Computed values

When an isolated sheet of In₂SSb₂Te₅ is calculated with optB88-vdW, the enthalpy of formation is -0.2 eV per atom. When C₆Si₅Sn in P3m1 (ε_[11̄00] = -1%, uniaxial) is calculated with MACE-MPA-0 (machine-learned potential), the strain energy Es is 1.252 meV atom⁻¹ and the stress along the uniaxial loading direction (positive for tension) is -3.493 GPa. We ran GW (G₀W₀@PBE) on GeSi2O6 in C2 (+3% uniaxial strain along [100]) and found that its calculated direct band gap is 7.820 eV. We ran PET-OMat-S (machine-learned potential) on MnO₄Si in Cmmm (remark: not the ground state) and found that its K0 is 237 GPa. We ran HSE06@PBE on CGa₂S in R3m and found that its calculated direct band gap is 2.057 eV. We ran PBE+D3 on As₇Sb in Pm (+0.5% (100) biaxial strain) (remark: doubtful) and found that its D(E) averaged from about 0.2 eV below to about 0.2 eV above EF is 0.095 states/eV per atom. When Bi₂Na₂S₃Se in Imm2 (ε = -3.6% along [010], all other strain components zero) is calculated with HSE06@PBE, the calculated direct band gap is 0.975 eV. When rock salt thallium(I) iodide is calculated with PET-OMat-S (machine-learned potential), the longitudinal sound speed in the polycrystalline material is 1.861 km/s, the transverse sound velocity vt of the polycrystalline aggregate is 0.966 km/s and the Debye temperature (elastic) is 90.43 K. Experimentally, TlI (Cmcm) has a Debye temperature of 103 K (polycrystal, calorimetric, specific heat at 1.7-20 K).